Simulation summary

compound & space group & theory & remark & magnetic moment per atom [μB per atom] & lab value \\
\hline
Hf5CrSb2 & I4/mcm & DFT (r2SCAN) & - & 0.0 & - \\
Sr2AlNbO6 & Fm-3m & r2SCAN0 & - & 0.0 & - \\
L12 TiCo3 & Pm-3m & DFT (r2SCAN) & - & 0.7 & - \\
Nb4SiTe4 & Pbam & DFT (r2SCAN) & - & 0.0 & - \\
LaNi2Si2 & C2/c & DFT (r2SCAN) & - & 0.0 & - \\
HoSe2 & P4/nmm & r2SCAN+rVV10 & 4f moments left out & 0.0 & - \\
Li3Sn4Se8 & R-3m & r2SCAN+rVV10 & - & 0.0 & - \\
Ba(SH)Br & P63mc & r2SCAN+rVV10 & - & 0.0 & - \\
KNb4O5F & P4/mmm & DFT (r2SCAN) & - & 0.0 & - \\
BiScSe2 & R-3m & r2SCAN+rVV10 & - & 0.0 & - \\
MgFeGaO4 & P4122 & r2SCAN+U & - & 0.0 & - \\
PrIr3Be2 & P6/mmm & DFT (r2SCAN) & 4f moments left out & 0.0 & - \\
Mg2RuSn & Fm-3m & DFT (r2SCAN) & - & 0.0 & - \\
TiTa2AlC2 & P63/mmc & DFT (r2SCAN) & - & 0.0 & - \\
La2PdAl4Ge2 & I4/mmm & DFT (r2SCAN) & - & 0.0 & - \\
CaPd4Si3 & P4/mmm & DFT (r2SCAN) & - & 0.0 & - \\
Li2ZnF4 & Imma & DFT (r2SCAN) & - & 0.0 & - \\
LuTiSbO6 & P312 & DFT (r2SCAN) & - & 0.0 & - \\
LuPtSn & P-62m & DFT (r2SCAN) & - & 0.0 & - \\
brownmillerite Ba2In2O5 & - & hybrid DFT (HSE06) & - & 0.0 & - \\
SrBi2Te4 & R-3m & DFT (r2SCAN) & - & 0.0 & - \\
In2Te2S & Cc & r2SCAN+rVV10 & - & 0.0 & - \\
GdScGe & I4/mmm & DFT (r2SCAN) & - & 2.7 & saturation moment per atom = 2.333 μB (approximate) \\
Nd6MgS8 & Fm-3m & r2SCAN+rVV10 & 4f moments left out & 0.0 & - \\
Ag3SnP7 & P21/m & DFT (r2SCAN) & - & 0.0 & - \\
AcN & P63mc & DFT (r2SCAN) & - & 0.0 & - \\
Ca2Bi2O2Se3 & C2/m & rev-vdW-DF2 & - & 0.0 & - \\
Ba3Pt2O7 & Cc & DFT (r2SCAN) & the magnetic order is undecided & 0.1 & - \\
Cd3AlO4 & I-42m & DFT (r2SCAN) & - & 0.0 & - \\
CdIn2GeN4 & I-42m & DFT (r2SCAN) & - & 0.0 & - \\
ErCu2In & Fm-3m & DFT (r2SCAN) & 4f moments left out & 0.0 & - \\
Y2GeSe & R-3m & DFT (r2SCAN) & - & 0.0 & - \\